Calculated properties

r2SCAN+SOC run on Nb2WSi3C6 (space group P3m1), neutral Nb-on-W antisite defect, supercell size: 48 atoms, reference: pure elements (remark: doubtful: it includes the strain energy of another functional's geometry) finished: defect formation energy = -1.22 eV
MACE-MPA-0 (machine-learned potential) run on NbW3Rh4Ni8 (space group I4/mmm) finished: G_VRH = 107.7 GPa, E_VRH = 283.1 GPa, highest Γ-point phonon frequency of the simulation cell = 250.7 cm-1, ΔE_mix vs. P4/mmm WRhNi2 and P4/mmm NbRhNi2 = -8.764 meV/atom, isotropic Poisson ratio (VRH) = 0.314, longitudinal acoustic velocity (polycrystalline average) = 5.716 km s⁻¹
r²SCAN run on Sc2PtPd (space group P4/mmm), neutral Pd-on-Pt antisite defect, supercell size: 32 atoms, reference: pure elements finished: defect formation energy = 0.80 eV
HSE run on Ga4NP3 (space group Pmm2) finished: calculated maximum gap around the Fermi energy = 0.650 eV, calculated energy gap between occupied and unoccupied states = 0.650 eV
HSE run on Ca2Ag5Zn5 (space group Pmmm), neutral Ca monovacancy (next to 6 Ag and 12 Zn), supercell size: 24 atoms, reference: pure elements (remark: doubtful: it includes the strain energy of another functional's geometry) finished: defect formation energy = 2.28 eV
PET-OMat-S (machine-learned potential) run on Mn5Ge3 (space group Im-3m) finished: volume per atom = 12.1 Å^3/atom
r²SCAN run on MnFeAl4 (space group P4/mmm), (101) face, 5.6 Å thick (remark: doubtful) finished: electron work function = 4.34 eV
HSE run on rhombohedral chromic chloride finished: net magnetization = 0.75 μ_B/atom [experiment: saturation moment per atom 0.72 μB (in a saturating field, magnetometry)]
r2SCAN+rVV10 run on Cu2Sb-type MnAlGe (space group P4/nmm), Bi substituting for Ge, 1 in 8 finished: electronic density of states near the Fermi level (within about 0.4 eV) = 0.358 states/eV per atom, spin polarisation near the Fermi level = 20.58 %, cell spin magnetic moment = 20.3 μ_B, maximum site-projected spin moment = 3.015 μ_B
Stillinger-Weber (force field) run on HgZn3S3Se (space group R3m) finished: bulk elastic modulus = 82 GPa
DFT-LDA run on Ni2AuAgSn4 (space group C2/m), (010) surface, 6.1 Å film finished: electron work function = 4.35 eV
DFT-LDA run on Ti2RhNiSb2 (space group R3m), (11-20) face, 10.5 Å thick (remark: doubtful) finished: electron work function = 4.24 eV
PET-MAD-S 1.6 (machine-learned potential) run on Sr4PSe2 (space group P21/m), Sb substituting for P, 1 in 4 finished: substitution energy = -0.21 eV
r2SCAN+D3(BJ) run on MgCdCuZn3O6 (space group P3) finished: net magnetization = 0.08 μ_B/atom
CHGNet 0.3.0 (machine-learned potential) run on GaAs (space group P42/mnm), (100) surface, 6.9 Å film finished: γ_surf = 0.14 J m-2 [experiment: GaAs (zinc-blende, F-43m): surface energy 0.86 J/m² ((110) face)]
HSE run on Sr3YRhO6 (space group R-3c), Eu substituting for Y, 1 in 4 finished: calculated energy gap between occupied and unoccupied states = 2.636 eV, cell spin magnetic moment = 6 μ_B, maximum site-projected spin moment = 5.969 μ_B
GGA-PBEsol run on RbC (space group Pnma), (010) face, 4.7 Å thick finished: valence band maximum below the vacuum level = 2.82 eV
MACE-MPA-0 (machine-learned potential) run on Ca9Te2SeC9 (space group P-62m) finished: volume per atom = 19.9 Å^3/atom
r²SCAN run on HfSnO4 (space group I41/amd) finished: me* = 0.38 m_e
BLYP run on SnGeSi10 (space group P3m1), neutral Ge-on-Si antisite defect (site 5 of 10), supercell size: 48 atoms, reference: pure elements (remark: doubtful: it includes the strain energy of another functional's geometry) finished: defect formation energy = 0.16 eV
r²SCAN run on Ti6GeSi2 (space group P-62m) finished: volume per atom = 15.9 Å^3/atom
HSE run on Sn6SiO8 (space group I-4m2), Na substituting for Sn, 1 in 12 (remark: doubtful: it includes the strain energy of another functional's geometry) finished: substitution energy = -0.14 eV
HSE run on Ba2UNiO6 (space group Fm-3m), substitutional Cl on the O site, 1-in-18 replacement finished: calculated energy gap between occupied and unoccupied states = 2.253 eV, cell spin magnetic moment = 7 μ_B, maximum site-projected spin moment = 1.705 μ_B
r²SCAN run on ordered LaTe0.75S0.25 (space group R-3m), (11-20) face, 8.7 Å thick finished: electronic density of states near the Fermi level (within about 0.2 eV) = 0.710 states/eV per atom
r²SCAN run on Hf2VC3 (space group I4/mmm), (110) face, 6.7 Å thick finished: mean NN distance = 2.125 angstrom, geometric slab thickness excluding atomic radii = 4.590 angstrom, shortest interatomic distance d_min = 1.952 angstrom
PBEsol+DMFT run on TaIrCoAl (space group R3m), substitutional Ge on the Al site, 1-in-8 replacement finished: maximum dynamically screened moment of a d shell in the paramagnetic state = 1.662 μ_B, maximum short-time (τ = 0) d-shell moment = 1.928 μ_B
MACE-MPA-0 (machine-learned potential) run on Ca2LaYAg2Te6 (space group C2/m) finished: E_form = -1.21 eV per atom
r²SCAN run on La8Ni6CO15 (space group C2/m) finished: lattice constant a = 5.599 angstrom, b lattice parameter = 26.35 angstrom, length of lattice vector c = 5.599 angstrom
OFR2 run on Pt2AuSn6 (space group P-31m) finished: electronic density of states near the Fermi level (within about 0.2 eV) = 0.426 states/eV per atom
r²SCAN run on Si2GeO6 (space group C2) finished: ΔE_mix vs. P3221 SiO2 and P3221 GeO2 = 10.22 meV/atom
r²SCAN run on Rb2Cd2OSe2 (space group C2/m) finished: lattice constant a = 13.21 angstrom, b lattice parameter = 4.299 angstrom, length of lattice vector c = 7.856 angstrom
rVV10 run on ordered Sn0.5Ge0.5Se (space group P21/m) finished: volume per atom = 27.0 Å^3/atom